Within r2SCAN+U, double perovskite Mn2CrSbO6 is found to have a bulk modulus of 194 GPa.
Within r2SCAN+rVV10, Cu3GaTe4 [I-42m] is found to have a cell volume per atom of 26 Å^3/atom.
Within DFT-r2SCAN, Y6MnBi2 [P-62m] is found to have a calculated band gap of 0.0 eV.
sillimanite (Al2SiO5) was studied in DFT-r2SCAN, where its shear elastic modulus equals 94 GPa and its E equals 239 GPa. Experimentally, Al2SiO5 (Pnma) has a shear modulus of 95.1 GPa (sillimanite, single crystal, Voigt average of single-crystal stiffnesses, Brillouin scattering) and a Young's modulus of 236 GPa (sillimanite, single crystal, isotropic average).
Within DFT-HSE06, ScInO3 [R-3] is found to have a HSE06 minimum same-k energy spacing from the lowest conduction band to the next near the conduction band minimum (up to 5 eV) of 2.05 eV.
The (001) surface of Mn7ZnN2 [P4/mmm] was studied in RPBE, where its adsorption energy of atomic hydrogen at the GGA-RPBE level equals -0.13 eV.
Within DFT-r2SCAN, Ba3InRu2O9 [P63/mmc] is found to have a cell volume per atom of 14 Å^3/atom. In the lab, it shows a volume of 14.11 Å³/atom (diffraction).
A (02-21) slab of Ta2Mn3Ir [R-3m] was studied in DFT-r2SCAN, where its specific surface energy equals 2.4 J/m^2.